DFT results

According to r2SCAN meta-GGA, TlMn2ScSe4 (P-3m1) has a largest atomic moment of 4.23 μB, a magnetisation of 0.00 T and a lead of parallel spins over the best other order of -98 meV per magnetic atom. At the GGA-PBE level, potassium cobalt oxide (KCoO2) (No. 129) shows a volume of 14.7 Å³ per atom. In the lab, it shows a volume of 14.36 Å³/atom (diffraction). At the r2SCAN meta-GGA level, CoTeSe (No. 31) shows a largest atomic moment of 1.16 μB, a magnetisation of 0.20 T, a size of the spin polarisation at Fermi level of 100 % and a lead of parallel spins over the best other order of 82 meV per magnetic atom. At the r2SCAN meta-GGA level, Cs2Li2MgCrTe4 (No. 12) shows an energy of formation of -1.10 eV per atom. According to r2SCAN meta-GGA, calcium manganese nickel phosphide (CaMnNi2P2) (No. 164) has a computed band gap of 0.00 eV. According to r2SCAN meta-GGA, Cs2InGaH4 (Pmma) has a density of 3.84 g/cm³, an energy above competing phases of 19 meV/atom and a cohesive energy of 2.27 eV/atom. According to GGA-PBE, lithium tantalum osmium silicide (LiTaOsSi) (No. 216) has a volume of 14.0 Å³ per atom. At the r²SCAN+rVV10 with independent particles and HSE06's gap, at long wavelengths level, RhTe6Cl3 (No. 167) (gap: HSE06, wavelength: 589, thickness: 500) shows a long-wave refractive index by independent particles of 3.25 and a long-wave birefringence by independent particles of 0.207. According to r2SCAN meta-GGA, radium cerium fluoride (RaCeF6) (No. 166) has a net moment of 0.00 μB per atom. At the GGA-PBE level, Ca2FeReO6 (P21/c) shows a volume of 11.7 Å³ per atom. According to r2SCAN meta-GGA, Pd2Si (dipalladium silicide) (No. 139) (NM calculation) has a volume of 15.3 Å³ per atom. When Pd2Si (P-62m) is measured, the volume is 13.94 Å³/atom (diffraction). According to r2SCAN meta-GGA, Pt3O4 (triplatinum tetroxide) (No. 223) has a density of 12.32 g/cm³, an energy above competing phases of -40 meV/atom, a cohesive energy of 4.63 eV/atom and a states at Fermi level of 0.61 per eV per atom. Measurements on Pt3O4 (cubic) find a density of 12.3 g/cm³. According to HSE06 hybrid DFT, enargite-type copper(I) tetrathiophosphate has a computed least direct gap of 2.34 eV. According to r²SCAN+rVV10, potassium manganese phosphide (KMnP) (No. 129) has a shear modulus of 24 GPa and a Young's modulus of 58 GPa. At the PBEsol+DMFT at 600 K level, BaCo2V2O8 (barium cobalt vanadate) (No. 148) (double counting: following, kelvin: 600) shows a magnetic ions' share of the states at the poorer edge of the gap by DMFT, taken as 0 if there is no gap or a wide band sets it of 8 % and a mean lasting moment of the Co atoms by DMFT of 2.8 μB. At the r²SCANh level, indium aluminum phosphide (InAl4P5) (No. 5) shows a computed band gap of 2.36 eV.